DFT results

Formula, Space group, Case, Theory, Result, measured
monoclinic Mo₂WN₃, Cm, -, PBEsol, N(E) within ~0.4 eV of E_F 0.468 states/eV per atom, -
YAlO3, R-3c, -2.4% uniaxial strain along [0001], PBE, E_strained − E_unstrained 6.114 meV atom⁻¹; tension-positive uniaxial stress -7.938 GPa, -
hcp palladium, -, -, PBE, minimum optical phonon frequency ω_min at the Γ point (imaginary modes negative) 65.86 1/cm, -
trigonal TiSiC₂, P3m1, -, PBEsol, minimum optical phonon frequency ω_min at the Γ point (imaginary modes negative) 91.70 1/cm; mean clamped-ion dielectric constant 12.87; mean long-wavelength refractive index 3.587, -
GaAl3N4, P3m1, +1.6% uniaxial strain along [0001], r2SCAN, theoretical direct band gap 3.733 eV, "Al0.75Ga0.25N (alloy, wurtzite, P63mc): band gap 5.25 eV (film, 300 K, deep-UV photoluminescence)"
trigonal GaB₃N₃P, P3m1, in the AlB₃N₃P lattice, r2SCAN+D3(BJ), m_e* 0.42 m0, -
NbW2Mo3, C2/m, -1.6% biaxial strain in the (010) plane, PBEsol, N(E) within ~0.2 eV of E_F 0.465 states/eV per atom; E_strained − E_unstrained 12.30 meV atom⁻¹; half-trace of the in-plane stress tensor (compression negative) -7.983 GPa, -
monoclinic NbTaAg₂O₆, C2, -, PBE, average distance from the Ag site to its 4 nearest neighbors 2.553 Å, -